At the optB88-vdW level, TiNbAl2 (space group Fm-3m, cubic) shows a formation energy of -0.15 eV per atom. According to GGA-PBEsol, AgLiSe (space group P4/mmm) has a volume of 23.0 Å³ per atom. At the HSE06@PBE level, SnGe3Si2N8 (space group C2) shows a computed band gap of 3.36 eV. According to GGA-PBEsol, Ga4N3As (space group P3m1) has a density of states within about 0.2 eV of the Fermi level of 0.162 states/eV per atom. According to AM05, cubic SrTiO3 (space group Pm-3m) (+1.5% biaxial strain in the (001) plane, other dimensions held) (remark: doubtful) has a hole mass (harmonic mean over directions) of 1.183 m_e. According to MS2, InAl2PAs2 (space group Imm2, orthorhombic) (remark: doubtful: it includes the strain energy of another functional's geometry) has a formation energy of -0.50 eV per atom. At the r²SCAN level, YBa2Cu3O7 (space group Pmmm, orthorhombic) (-1% biaxial strain in the (001) plane) shows a density of states within about 0.4 eV of the Fermi level of 0.231 states/eV per atom, an energy relative to the unstrained cell of 2.718 meV/atom and a mean in-plane stress, positive in tension of -3.365 GPa. According to GGA-PBEsol, Si2GeO6 (space group C2, monoclinic) has a computed band gap of 4.68 eV. According to GGA-PBE, TiCoSi (space group P-62m, hexagonal) has a volume of 13.0 Å³ per atom. At the r²SCAN level, TiGeO4 (space group Cmmm, orthorhombic) (+2% biaxial strain in the (100) plane) shows a volume of 10.2 Å³ per atom. At the PET-OMat-S (machine-learned potential) level, Ag2In (space group P63/mmc) shows a volume of 19.8 Å³ per atom. According to r²SCAN, PbBiFeTiO6 (space group Imm2, orthorhombic) has a computed band gap of 1.45 eV. At the GGA-PBE level, ordered SrZr0.5Hf0.5O3 (space group Amm2, orthorhombic) (at 6 GPa) shows a longest distance from O to its first shell of neighbours of 2.080 Å and a change in volume of -3.647 %. At the PBEsol0 level, ordered ZnS0.4Se0.4Te0.2 (space group I-4m2, tetragonal) (+2% uniaxial strain along [001]) shows a computed band gap of 2.62 eV. At the GGA-PBEsol level, RbSrInP2 (space group P-4m2, tetragonal) shows an electron effective mass of 0.21 electron masses. According to optB88-vdW, ordered Hf0.25Zr0.25Ti0.5S2 (space group P2/m, monoclinic) (remark: doubtful) has an electron effective mass of 0.74 electron masses. According to LDA (VWN), LaYO3 (lanthanum yttriate) (space group P3m1, trigonal) (+2.25% biaxial strain in the (10-10) plane) has a computed band gap of 3.91 eV. At the rev-vdW-DF2 level, B2NP (space group P-6m2, hexagonal) (remark: doubtful) shows an elastic constant C44 of 9.10 GPa and a Poisson's ratio (Hill average) of 0.292. According to vdW-DF-cx, Ga3AlN2AsP (space group Cm, monoclinic) (+1.5% biaxial strain in the (010) plane, other dimensions held) has a density of states within about 0.2 eV of the Fermi level of 0.089 states/eV per atom. At the GGA-PBEsol level, Mn2FeTe3 (space group R-3c, rhombohedral) (-1.5% biaxial strain in the (0001) plane) shows a volume of 18.5 Å³ per atom. According to SevenNet-0 (machine-learned potential), L12 Ni3Mn has a volume of 11.3 Å³ per atom. Experiment gives it a volume of 11.60 Å³/atom (diffraction). According to PET-OMat-S (machine-learned potential), ordered In0.5Al0.5As0.25Sb0.75 (space group Imm2, orthorhombic) has a volume of 26.0 Å³ per atom. According to HSE06, OsTeSe (space group Pmn2_1, orthorhombic) (on the lattice of FeTeSe) has a computed smallest direct gap of 1.825 eV. At the GGA-PBE level, InAlNAs (space group R3m, rhombohedral) shows a density of states within about 0.2 eV of the Fermi level of 0.094 states/eV per atom. According to LDA, Ge7C (space group Pmn2_1, orthorhombic) has a shear modulus (Hill average) of 58.94 GPa, a Young's modulus (Hill average) of 144.0 GPa, a Poisson's ratio (Hill average) of 0.222, a Vickers hardness (empirical estimate) of 8.900 GPa, a longitudinal speed of sound in a polycrystal of 5.372 km/s and a transverse speed of sound in a polycrystal of 3.213 km/s. At the GGA-PBE level, BaTaS3 (space group P63/mmc) (remark: doubtful: it includes the strain energy of another functional's geometry) shows a formation energy of -1.56 eV per atom. At the SevenNet-l3i5 (machine-learned potential) level, Mg (space group Fm-3m) shows a shear modulus (Hill average) of 9.10 GPa, a Young's modulus (Hill average) of 25.16 GPa, a Poisson's ratio (Hill average) of 0.383, a longitudinal speed of sound in a polycrystal of 5.220 km/s, a transverse speed of sound in a polycrystal of 2.277 km/s and an elastic Debye temperature of 269.2 K. When Mg (P63/mmc) is measured, the shear modulus is 16.2 GPa (polycrystal, drawn, annealed), the Young's modulus is 44.7 GPa (isotropic) and the longitudinal speed of sound is 5770 m/s (mean value). When Mg (hcp, P63/mmc) is measured, the Poisson's ratio is 0.28 and the Debye temperature is 400 K. When Mg (phase not stated) is measured, the transverse speed of sound is 3.05 km/s (polycrystal, drawn and annealed). At the GGA-PBEsol level, ZrNb2N3 (space group P-3m1, trigonal) (at 2 GPa) shows a volume of 10.8 Å³ per atom. At the SevenNet-0 (machine-learned potential) level, ScInAl2O6 (space group P-3m1, trigonal) (-2% uniaxial strain along [11-20]) shows a volume of 10.9 Å³ per atom. At the GGA-PBEsol level, Y2Hf2O7 (yttrium hafnate) (space group Fd-3m, cubic) (on the lattice of Y2Ru2O7) shows a computed band gap of 2.74 eV. According to MACE-MPA-0 (machine-learned potential), NiRu2Zn (space group P4/mmm, tetragonal) has an elastic constant C44 of 103.5 GPa, a Poisson's ratio (Hill average) of 0.367, a longitudinal speed of sound in a polycrystal of 4.978 km/s, a transverse speed of sound in a polycrystal of 2.282 km/s and an elastic Debye temperature of 325.1 K. At the HSE06@PBE level, Cd2MgS3 (space group P3m1) shows a computed band gap of 2.55 eV.